spinel GeCu2O4 (I41/amd), Ga_Ge defect, substituted fraction x = 1/4
functional: SOGGA
remark: doubtful
net spin magnetisation per cell: 0.002 Bohr magnetons
largest atomic spin magnetic moment: 0.464 Bohr magnetons

Zr2Pt3Si4 (Cmce)
functional: r²SCAN
density of states N(E) averaged over approximately EF ± 0.4 eV: 0.322 states/eV per atom

Pb2CdS3 (Immm), (001) surface, 12.1 Å film
functional: LDA
remark: doubtful: it includes the strain energy of another functional's geometry
surface energy σ: 0.46 J m-2

AgH3NBr (P21/m), P substituting for N, 1 in 12
functional: r²SCAN
lattice constant a: 4.222 Å
lattice parameter b: 5.930 Å
cell length c: 6.951 Å
average distance from the dopant site to its 3 nearest neighbors: 1.407 Å
relative change in mean atomic volume: 2.181 %

BaCu3S3 (R-3)
functional: r²SCAN
lattice constant a: 6.704 Å
cell length c: 22.08 Å

TlCuHfS3 (1 1 0) surface (Cmcm), d_slab = 3.5 Å
functional: vdW-DF3-opt2
ionization potential (IP): 4.67 eV

K2HgSnSe4 (0 0 1) surface (I-42m), d_slab = 10.4 Å
functional: PBEsol
surface energy σ: 0.61 J m-2

Ni8ZnSi2 (0 0 1) surface (Immm), d_slab = 5.3 Å
functional: PBEsol
workfunction: 5.02 eV

TiIn (Pmma)
functional: PBEsol
volume: 18.6 Å³ per atom

Au5GaSn4 (P1), neutral V_Au defect (site 4 of 5), relative to the pure elements, supercell of 30 atoms
functional: HSE06
remark: doubtful: it includes the strain energy of another functional's geometry
E_form: 0.61 eV

Sc5Ir6Sn (C2/m)
functional: HSE06
density of states N(E) averaged over approximately EF ± 0.4 eV: 0.219 states/eV per atom

NbWS3Se (P3m1), neutral V_S defect (site 1 of 6), relative to the pure elements, supercell of 48 atoms
functional: MS-PBEl
remark: doubtful: it includes the strain energy of another functional's geometry
E_form: 3.29 eV

AgSn4 (P4/nbm)
functional: SOGGA
remark: doubtful: it includes the strain energy of another functional's geometry
ΔEf: -0.06 eV/atom

PuRh3 (Pm-3m)
functional: HISS
density of states N(E) averaged over approximately EF ± 0.2 eV: 1.528 states/eV per atom
avg. Fermi velocity vF: 2.963 10⁵ m/s

HfNbTi2O8 (Cmmm)
functional: AM05
net spin moment: 0.00 μB/atom

magnesium aluminium oxide spinel (Fd-3m)
functional: SevenNet-l3i5 (machine-learned potential)
arithmetic mean of the Voigt and Reuss shear moduli: 94.60 GPa
Young's modulus (Voigt–Reuss–Hill average): 241.9 GPa
stiffness matrix element C11: 256.4 GPa
stiffness matrix element C12: 145.2 GPa
stiffness matrix element C44: 135.1 GPa
Poisson's ratio νH in the Hill approximation: 0.279
experiment: shear modulus = 109 GPa (spinel), Young's modulus = 260 GPa (spinel, 298 K), C11 = 281.3 GPa (293 K, resonant sphere technique), C12 = 153 GPa (spinel, single crystal, 298 K), C44 = 158.6 GPa (spinel, single crystal), Poisson's ratio = 0.26 (spinel, polycrystal)

TiAgIn (C2/m)
functional: PBEsol+DMFT
largest screened d-shell local moment in the paramagnetic phase: 0.616 Bohr magnetons
largest equal-time local magnetic moment of any d shell: 1.745 Bohr magnetons
quasiparticle mass renormalization: 1.644

Ti3MnPd4 (1 1 0) surface (P4/mmm), d_slab = 10.9 Å
functional: PBEsol
workfunction: 4.47 eV

ilmenite nickel titanium trioxide (R-3)
functional: PBEsol+U
remark: not the ground state
largest atomic spin magnetic moment: 1.736 Bohr magnetons
experiment: ordered moment = 2.25 μB (powder, for Ni, neutron diffraction)

AgCu2AsSe3S (Cm)
functional: HSE06
theoretical band-gap energy: 0.65 eV

Zr2Ni4InGa (P-3m1)
functional: PBEsol
ΔEf: -0.51 eV/atom

ε-Cu3Sn (Pmmn), (001) surface, 14.3 Å film
functional: HSEsol
workfunction: 4.63 eV

Ir2Sn3 (C2/c)
functional: PET-OMAD-S (machine-learned potential)
incompressibility: 118 GPa

PdAu4In (1 0 0) surface (C2/m), d_slab = 4.3 Å
functional: LDA
remark: doubtful: it includes the strain energy of another functional's geometry
surface energy σ: 1.73 J m-2